At the HSE06 level, Sr2ZnGe2OS6 (P-421m) shows a computed bandgap energy of 3.61 eV. Measurements on it find a band gap of 3.3 eV (powder, 295 K, diffuse reflectance). At the Boltzmann equation in the hybrid HSE06 level, CsNiFeF6 (Imma) (remark: without scattering by spins) shows a ratio of κL along the most conductive direction to that along the least conductive at 300 K (Boltzmann transport, HSE06) of 1.17, a lattice contribution to the thermal conductivity at 300 K, minimized over direction (Boltzmann equation, HSE06 hybrid functional) of 1.32 W/mK and an orientationally averaged κph at T = 300 K from the BTE with HSE06 force constants of 1.40 W/mK. At the phonons at Γ and the response to a field (r2SCAN+rVV10) level, PbSb2Te4 (R-3m) (temperature: 600, bands: hse06, carriers: electrons, doping: 19) shows a static dielectric constant εs (AMSET input) of 164.5 and an effective polar optical phonon energy of 17 meV. According to Boltzmann equation in PBEsol, LiZn2GaS4 (I-42m) (temperature: 300) has a mean κL at 300 K (BTE, PBEsol) of 15.38 W/mK, a lattice thermal conductivity along the least conductive direction at 300 K (BTE, PBEsol) of 14.92 W/mK, a PBEsol-BTE phonon thermal conductivity anisotropy factor (maximum/minimum) at T = 300 K of 1.09, a phonon ⟨Γ/ω⟩ at 300 K (PBEsol, BTE) of 1.20 % and a relative contribution of phonon coherences to the lattice thermal conductivity at 300 K (BTE, PBEsol) of 0.69 %. According to DD-r2SCANH with spin-orbit coupling, Cu2InAlTe4 (I-42m) has a DD-r2SCANH minimum direct gap minus fundamental gap of 0.02 eV. At the a fit to the RPA's screening (on r2SCAN's bands) level, Nd3Ga5SiO14 (P3) shows a range-separation parameter μ of 1.41 Å⁻¹. According to r²SCAN, double perovskite barium nickel tungstate has a highest magnetic moment on any atom of 1.68 Bohr magnetons, a μ_0M_s of 0.00 T and an energy of the lowest non-ferromagnetic order relative to the ferromagnetic state of -21 meV per magnetic atom. Measurements on it find an ordered moment of 2.3 μB (perovskite, for Ni, neutron diffraction). At the perturbation theory (r2SCAN) level, Cd2SbBr (I-42d) shows a high-frequency dielectric constant used as input to AMSET of 7.2. At the r2SCAN+rVV10 level, ZnTaO3 (P-1) shows an incompressibility of 168 GPa. At the time-dependent LDA level, cesium hexachlororhenate(IV) (Fm-3m) shows a main peak position of the TDDFT energy-loss function of 22.9 eV. At the r²SCAN level, tristrontium diphosphide (I-42d) shows a computed bandgap energy of 0.40 eV. At the r²SCAN level, Ba2BiNbO6 (R-3) shows a cell volume per atom of 15.8 Å³/atom. According to r2SCAN+rVV10, Tl3IrCl6 (P21/c) has an incompressibility of 23 GPa. According to r²SCAN, Y2Fe3Al (R-3m) has an incompressibility of 85 GPa. At the r2SCAN+rVV10 level, CaCdSn2As4 (I-4) shows a cell volume per atom of 29.7 Å³/atom. At the r2SCAN+rVV10 level, K2Sb3Te6 (C2/m) shows an ωp (E ∥ a) of 2.43 eV, a plasma frequency along the b axis of 2.40 eV, a c-axis plasma energy ħω_p of 0.86 eV and a maximum plasma frequency over all directions of 2.43 eV. At the HSE06 level, high-temperature cubic potassium chlorate(VII) shows a computed bandgap energy of 7.22 eV. In experiments on KClO4 (Pnma), the band gap is 6.0 eV (approximate value). According to perturbation theory (r2SCAN), SnSi2Te6 (C2/c) (temperature: 300, bands: hse06, carriers: holes, doping: 19) has a high-frequency dielectric constant used as input to AMSET of 10.0. At the r2SCAN+rVV10 level, Cd4ZnSe5 (I-4) shows a modulus of rigidity of 17 GPa and a tensile modulus of 46 GPa. At the Boltzmann equation in r2SCAN, with S's mass set to 16 level, Sc2GeS (I41/amd) (temperature: 300, mass of: S, mass: 16.0) (remark: without scattering by electrons; metallic, and in good metals electrons carry most of the heat; the lattice part leaves out scattering by electrons, so may be too high) shows an orientation-averaged phonon thermal conductivity at 300 K from the Boltzmann transport equation using r²SCAN and a modified mass for one element of 19.68 W/mK, a lattice thermal conductivity along the most conductive direction at 300 K (BTE, r2SCAN, atomic mass of one element changed) of 22.19 W/mK, a lattice thermal conductivity along the least conductive direction at 300 K (BTE, r2SCAN, one element's atomic mass modified) of 14.65 W/mK, a κ_lat anisotropy ratio (max/min) at 300 K from the r2SCAN phonon BTE with mass substitution on a single element of 1.51, an orientationally averaged lattice thermal conductivity κl at 300 K with monoisotopic elements and mass substitution on one species (Peierls–Boltzmann equation, r2SCAN) of 20.72 W/mK and a lattice thermal conductivity along the a axis at 300 K from the Boltzmann transport equation in r2SCAN with the atomic mass of one element changed of 22.19 W/mK. At the r²SCAN level, Ca2InRuO6 (C2/m) shows a crystal density of 5.30 g/cm^3, an energy relative to competing phases of 28 meV atom⁻¹ and a cohesive energy of 5.20 eV per atom. According to r2SCAN+rVV10, InAl4Sb5 (Imm2) has a crystal density of 4.57 g/cm^3, an energy relative to competing phases of 3 meV atom⁻¹ and a cohesive energy of 3.39 eV per atom. At the r²SCAN level, TcAl2 (Fddd) shows a cell volume per atom of 14.3 Å³/atom. At the HSE06 level, barium yttrium oxide (Pnma) shows a formation energy of -3.41 eV per atom.